Simulation summary

Crystal  Symmetry  Case  Functional  Remark  Result  measured
Ru3Ta  Pm-3m  uniaxial strain ε = +1.5% along [110]  LAK  doubtful: the k-mesh, or the interpolation on it, may be too coarse  strain energy 2.798 meV per atom; σ_uniaxial (tensile > 0) 4.326 GPa  -
SnGe2O6  C222  -  GGA-PBEsol  -  atomic volume 18.3 A^3/atom  -
Li2TaNbO6  R3  -  r²SCAN  -  lowest q = 0 optical phonon frequency ν_opt (minus sign if imaginary) 150.6 cm^-1; mean high-frequency relative permittivity 4.800; static refractive index n(0) averaged over directions 2.191; birefringence (ne − no) -0.019  -
WV6Sr4O16  I-43m  -  PBE+U  -  heat of formation -2.63 eV/atom  -
BaFCl  P4/nmm  -  HSE06@PBE  -  computed band gap 6.81 eV  -
SnSi3Ge4  I-42m  -  GGA-PBEsol  -  ΔE relative to the I212121 configuration 0.238 meV per atom  -
Zr2PbCaO6  Pmm2  -  HSE06@PBE  -  computed band gap 4.70 eV  -
MnPd  C2/m  at 3 GPa  GGA-PBEsol  -  maximum distance from Pd to its first-shell neighbors 2.876 Å; ΔV/V0 -1.909 %  -
AgZr2  I4/mmm  pressure: 1.5 GPa  RPBE  -  atomic volume 21.6 A^3/atom  AgZr2 (I4/mmm) at ambient pressure: volume = 21.08 Å³/atom (diffraction)
Al7Ru2Nb3  Fmmm  (100)-plane biaxial strain: -0.5%  r²SCAN  -  maximum distance from Al to its first-shell neighbors 2.837 Å; strain along the (100) plane normal 0.317 %  -
NbWS3Se  -  freestanding sheet, in-plane uniaxial ε = -0.75%, ⊥ shortest lattice translation  GGA-PBE  -  in-plane transverse strain 0.197 %  -
Ge3Si5  P3m1  -  GGA-PBE  -  computed Eg (direct) 0.367 eV  -
VTaO5  P21/m  -  HSE  -  computed Eg (direct) 3.641 eV  -
CuAgSc2Cl8  P-4  (110)-plane biaxial strain: +1.5%  GGA-PBEsol  -  atomic volume 28.0 A^3/atom  -
Si2GeO6  C2  -  LDA  -  computed band gap 4.66 eV  -
MnS (manganese(II) sulfide)  R-3m  -  GGA-PBEsol  -  maximum site-projected spin moment 4.039 Bohr magnetons  MnS (α, Fm-3m): ordered moment = 5 μB (for Mn, 4.2 K)
Ti2CaPbO6  R3m  -  revPBE  -  computed Eg (direct) 2.607 eV  -
Ga2Sc2YN5  R-3m  -  PET-OMat-S (machine-learned potential)  -  heat of formation -1.09 eV/atom  -
Sn3Si4Ge7  R3m  R3m ordering, 29% unlike pairs  AM05  -  heat of formation 0.08 eV/atom  -
Cu3Sr2O5  Immm  -3% equibiaxial strain in (100), other strain components zero  PET-OMAD-S (machine-learned potential)  -  strain energy 28.05 meV per atom; direction-averaged in-plane stress σip (positive for tension) -13.38 GPa  -
Ta3ZrSi4  Pm  -  PET-OMAD-S (machine-learned potential)  -  atomic volume 15.5 A^3/atom  -
MnAl3  Pm-3m  -  GGA-PBEsol  -  density of states N(E) averaged over approximately EF ± 0.2 eV 0.522 states/eV per atom; average Fermi velocity 4.344 10⁵ m/s; spin polarisation of the electronic states near the Fermi level -39.09 %; isotropic shear modulus μ (Hill approximation) 69.42 GPa; VRH Young's modulus 173.9 GPa; elastic stiffness constant C11 190.2 GPa  -
VCrS4  P-6m2  -  PET-OMat-S (machine-learned potential)  doubtful: it includes the strain energy of another functional's geometry  heat of formation -0.75 eV/atom  -
YNbO4 (yttrium niobate)  P-4m2  pressure: 10 GPa  vdW-DF  -  directionally averaged hole effective mass (harmonic mean) 1.323 m0  -
SbFeO3  R3m  uniaxial strain ε = -1.5% along [0001]  r²SCAN+rVV10  -  electron band mass 2.56 m0  -
Sn3GeSe4  -  freestanding sheet  GGA-PBEsol  doubtful: it includes the strain energy of another functional's geometry  heat of formation -0.10 eV/atom  -
CuBr  Pa-3  at 2 GPa  GFN1-xTB (tight binding)  without LO-TO splitting  highest Γ-point phonon frequency 203 cm^-1  CuBr (F-43m) at ambient pressure: highest zone-centre phonon = 138 cm⁻¹ (single crystal, 80 K, Raman)
Pb2SnTiO6  R3m  -  r²SCAN  -  atomic volume 13.1 A^3/atom  -
Bi2CuAg5  Pmm2  -  GGA-PBEsol  -  ρ 11.01 g/cm3; nearest-neighbor distance averaged over all atoms 2.805 Å; a 4.623 Å; unit-cell edge length b 5.780 Å; unit cell dimension c 5.762 Å; mean Bi-site bond distance (CN = 12) 3.097 Å  -
Zr2CaSrO6  Imm2  -  SevenNet-l3i5 (machine-learned potential)  -  atomic volume 14.0 A^3/atom  -
AlMn3C  Pm-3m  FM spin arrangement  GGA-PBEsol  -  atomic volume 10.6 A^3/atom  -
VZn2AsO7  C2/m  C2/m ordering, 0% unlike pairs  PBE+U  -  atomic volume 12.5 A^3/atom  -